Computed values

HSE predicts that fluorite CaF2 has a calculated Eg of 9.45 eV. In experiments on it, the band gap is 11.8 eV.
evGW0@PBEsol gives KIrS2 in R3m a calculated Eg of 2.00 eV.
HSE gives Cu5Sn in C2/m (on the lattice of Pt5Sn) a calculated Eg of 0.00 eV. Measurements on unstrained Cu5Sn (phase not stated) find a band gap of 0 eV (metallic, no gap).
HSE gives ordered Ge0.5Si0.5O2 in Cmmm, #65 a calculated Eg of 5.29 eV.
HSE gives Mg3Zr2Ru in P4/mmm, #123 a calculated Eg of 0.00 eV.
DD-r2SCANH predicts that GaAl2N3 in P3m1, #156 (under biaxial strain of -1% in the (0001) plane) has a calculated Eg of 4.97 eV. Experimentally, GaAl2N3 (alloy, P63mc) has a band gap of 4.87 eV (film, optical transmittance and reflectance).
GAM predicts that InGaScP3 in P63mc, #186 (cell parameters taken from InGaAlP3) has a calculated Eg of 1.26 eV.
GGA-PBEsol gives K2NiF4-type Ca2SiO4 in I4/mmm (+2.4% uniaxial strain along [110]) a calculated Eg of 4.30 eV.
r²SCAN gives Zr3W in Immm, #71 (cell parameters taken from Ta3W) a calculated Eg of 0.00 eV.
HSE gives HfTaSi in Fmmm, #69 a calculated Eg of 0.00 eV.
r2SCANh predicts that Cs2Na3LiBiAs in Pm has a calculated Eg of 0.88 eV.
WC gives RbNa2H3 in Immm, #71 a calculated Eg of 2.93 eV.
HSE predicts that Sc2AlSi2 in Immm, #71 has a calculated Eg of 0.00 eV.
HSE gives K3RbBeAs2 in R3m, #160 a calculated Eg of 1.53 eV.
r2SCAN-L predicts that Ti4GePN2 in P-6m2, #187 has a calculated Eg of 0.00 eV.
r2SCAN+SOC gives AgCu2VSe4 in P-42m, #111 a calculated Eg of 0.84 eV.
WC predicts that NbCo4Al in F-43m (+1.5% uniaxial strain along [001], other dimensions held) has a calculated Eg of 0.00 eV.
HSE12s gives Mn3Pt in P63/mmc, #194 a calculated Eg of 0.00 eV. Measurements on Mn3Pt (cubic L1_2, Pm-3m) find a band gap of 0 eV (metallic, no gap).
HISS predicts that PNO2Cl6 in C2/m, #12 has a calculated Eg of 2.96 eV.
M05-2X gives Sc3BiSeTe5 in Cm, #8 (under biaxial strain of -1% in the (100) plane) a calculated Eg of 3.43 eV.
r²SCAN gives Al2GaSb3 in R3, #146 a calculated Eg of 0.82 eV.
DD-r2SCANH gives CsNa2SbSe4 in I-42m, #121 a calculated Eg of 3.50 eV.
WC predicts that LaScV2O8 in I-4m2, #119 has a calculated Eg of 2.68 eV.
BLYP+D3 gives C2H6Zn in P21/c, #14 (2 GPa) a calculated Eg of 4.43 eV.
HSE predicts that ScIn2SbTe6 in Pm, #6 has a calculated Eg of 0.99 eV.
HSE gives KAgAsCl6 in C2, #5 a calculated Eg of 0.00 eV.
HSE06+D3(BJ) gives HfTi2Te6 in P-31m, #162 (under biaxial strain of -3% in the (0001) plane) a calculated Eg of 0.00 eV.
HSE predicts that Au3GeBi2 in I4/mmm, #139 has a calculated Eg of 0.00 eV.
GGA-PBEsol gives Mg2Y6GaSi3 in I4mm, #107 a calculated Eg of 0.00 eV.
HSE06+D3(BJ) gives 3R-WS2 a calculated Eg of 1.57 eV. Experiment gives it an optical gap of 2.07 eV (3R).
HSE12s gives BaGeAs2O8 in C2/m, #12 (under biaxial strain of -2% in the (001) plane) a calculated Eg of 5.70 eV.
HSE gives ordered Sn0.5Si0.5O2 in Cmmm, #65 (+1% [001] uniaxial strain) a calculated Eg of 4.06 eV.